[LDA] SrPbH₂O₂ClBr (P3m1), superlattice period 2 + 2: computed E_gap = 2.65 eV
[HSEsol] A15 V₃Sn: computed E_gap = 0.00 eV [expt.: band gap 0 eV (A15, a metal, no gap)]
[WC] Cu2SiGeAs2Te2 (R3m), 1 + 1 superlattice: computed E_gap = 0.00 eV
[PBEsol+D3] ordered Ba₁.₅Sr₁.₅SnO (R3̄m), superlattice period 1 + 1: computed E_gap = 0.00 eV
[HSE06] MgLaNdCoCd (Pmmm), superlattice period 1 + 1: computed E_gap = 0.00 eV
[HSE06] CsZnP (P6₃/mmc): computed E_gap = 1.09 eV
[HSE12] HfTiTe₃ (P2₁/m): computed E_gap = 0.00 eV
[HSEsol] MgGa₂Se₄ (P4̄2m): computed E_gap = 2.12 eV [expt.: MgGa2Se4 (defect chalcopyrite-like, tetragonal, I-4): band gap 2.96 eV (powder, 300 K, UV-Vis-NIR diffuse reflectance)]